DFT results

We ran DFT-PBE on Hf2Mo3C5 [R-3m] and found that its density of states within about 0.2 eV of the Fermi energy is 0.431 states/eV per atom.
We ran DFT-PBEsol on Rb2KBiF6 [Fm-3m] and found that its hole conductivity effective mass (directional harmonic mean) is 1.890 m0.
When Mg6ZnO7 [R-3m] (+0.5% equibiaxial strain in (11-20)) is calculated with DFT-PBE, the computed band gap is 3.25 eV.
We ran DFT-PBE on wurtzite aluminum antimonide [P63mc] (-1% equibiaxial strain in (10-10)) and found that its volume is 29.8 A^3/atom. Measurements on unstrained AlSb (F-43m) find a volume of 28.86 Å³/atom (diffraction).